Computed values

crystal & space group & case & experiment & method & remark & result \\
\hline
Co3Si2 & P-6m2, hexagonal & - & - & PBE & - & DOS within ~0.4 eV of E_F 0.970 states/eV per atom; spin polarisation near the Fermi level -27.75 %; largest local magnetic moment (spin contribution) 0.582 μ_B \\
HfZrCN & P3m1, trigonal & periodic 3/3 multilayer & - & WC & - & DOS within ~0.4 eV of E_F 0.245 states/eV per atom \\
MoSeTe & - & sheet, parallel-stacked bilayer with Te in the hollow position & - & LDA & - & bilayer binding energy 0.259 J m⁻² \\
Pb4GeCSn2 & P-4m2 & 1 + 1 superlattice & - & PET-OMAD-S (machine-learned potential) & - & elastic tensor component C44 17.81 GPa; Hill-averaged Poisson ratio 0.375; v_L (polycrystal) 2.733 km/s; isotropic aggregate V_S 1.224 km/s; Debye temperature from elastic constants 131.0 K \\
TaNbMo2S8 & Pm, monoclinic & periodic 2/2 multilayer & - & r2SCAN+D3(BJ) & - & mean atomic volume 18.6 Å³ per atom \\
ZnHgS2 & P3m1, trigonal & - & - & Stillinger-Weber (force field) & - & bulk modulus B_0 87 GPa \\
NiB & Pnma, orthorhombic & - & NiB (Cmcm): volume 8.02 Å³/atom (diffraction) & MACE-MPA-0 (machine-learned potential) & - & mean atomic volume 7.9 Å³ per atom \\
TiS2 & - & sheet, bilayer, 180° twist, S on top of Ti & - & LDA (VWN) & doubtful & DOS within ~0.2 eV of E_F 0.169 states/eV per atom \\